When the (001) NaBi3O8 surface (C2/m, monoclinic) is calculated with r2SCAN+rVV10, the surface energy is 0.9 J/m². When LiZnBeAlSe4 (Pc, monoclinic) is calculated with r2SCAN+rVV10, the minimum interband spacing to the next-higher band over near-edge electron states is 0.46 eV, the minimum directional electron effective mass is 0.19 m_0, the largest principal value of the conduction-band effective mass tensor is 0.32 m_0, the energy separation between the CBM and the opposite-spin conduction band edge is 0.00 eV, the splitting between the lowest and next conduction bands at the conduction band minimum is 0.59 eV and the smallest energy separation to the next band among states near the valence band maximum is 0.01 eV. When Ti6V4Fe3Ir3Bi2 (I-4m2, tetragonal) is calculated with DFT-r2SCAN, the B0 is 125 GPa. When FeNi3Pt2 (Cmmm, orthorhombic) is calculated with DFT-r2SCAN, the formation energy is -0.2 eV atom⁻¹. We ran DFT-r2SCAN on KNbO3 (Amm2) and found that its mean atomic volume is 13 Å³/atom. Experimentally, it has a volume of 12.94 Å³/atom (diffraction). When the (203) ZnPdO2 surface (P42/mmc, tetragonal) is calculated with DFT-r2SCAN, the surface energy is 1.3 J/m². When CsRbNaPO4 (P213, cubic) is calculated with DFT-r2SCAN, the density is 3.92 g cm⁻³ and the E_coh is 4.49 eV atom⁻¹. When the (110) surface of Ti2MoFe (Fm-3m) is calculated with DFT-r2SCAN, the vacuum work function is 4.5 eV. We ran DFT (LDA) on the (52-70) MoTe surface (P63/m, hexagonal) and found that its vacuum work function is 5.0 eV. We ran DFT-r2SCAN on LaZr2Si (P42/n, tetragonal) (remark: the magnetic order is undecided) and found that its magnetic moment is 0.1 μB/atom. We ran r2SCAN+rVV10 on Na12CaO7 (R-3, rhombohedral) and found that its formation energy is -1.4 eV atom⁻¹. We ran DFT-r2SCAN on Li9Mg8Ni2 (Cmmm, orthorhombic) and found that its mean atomic volume is 18 Å³/atom. We ran DFT-HSE06 on Be4GeS6 (I-42d) and found that its computed bandgap is 3.3 eV. We ran DFT-HSE06 on Cs2NaYBr6 (I4/m) and found that its computed minimum vertical gap between the valence and conduction bands is 5.51 eV. When Li12Ge2S5 (R-3m, rhombohedral) is calculated with HSE06 with spin-orbit coupling, the Eg (HSE06+SOC) is 1.32 eV, the VB-edge spin splitting Δv from HSE06 is 0.000 meV, the HSE06 linear spin-splitting constant α_VBM is 0.00 eV Å, the Rashba contribution to the spin texture at the valence band edge (HSE06) is 0.00 %, the spin splitting at the bottom of the conduction band with the HSE06 hybrid functional is 0.000 meV and the CBM k-linear spin-splitting strength (HSE06+SOC) is 0.00 eV Å. When the (01-11) surface of CuScTi2N4 (P-3m1) is calculated with DFT-r2SCAN, the surface energy is 1.7 J/m². When interstitial H in Y6Ge2RuS14 (P3, trigonal) is calculated with the study of a defect (r2SCAN, against HSE06's band edges), the defect formation energy at mid-gap under the most favorable growth conditions is 1.43 eV. When CuAlMo2O8 (P-1, triclinic) is calculated with DFT-r2SCAN, the mean atomic volume is 15 Å³/atom. When zirconium tritelluride (C2/m, monoclinic) is calculated with r2SCAN+D4, the shear elastic modulus is 23 GPa and the modulus of elasticity is 56 GPa. When the (10-2) Y4Hf5N10 surface (C2/m, monoclinic) is calculated with DFT-r2SCAN, the surface energy is 1.4 J/m². When Zr4As5 (P-3m1, trigonal) is calculated with DFT-r2SCAN, the formation energy is -1.1 eV atom⁻¹. We ran DFT-HSE06 on CuMgScS3 (R3m, rhombohedral) and found that its computed minimum vertical gap between the valence and conduction bands is 2.30 eV. When Pd3PtGa2Al3 (R3m, rhombohedral) is calculated with DFT-r2SCAN, the formation energy is -0.8 eV atom⁻¹. When Ba2Ge5N8 (Pmn21, orthorhombic) is calculated with r2SCAN+rVV10, the formation energy is -0.6 eV atom⁻¹.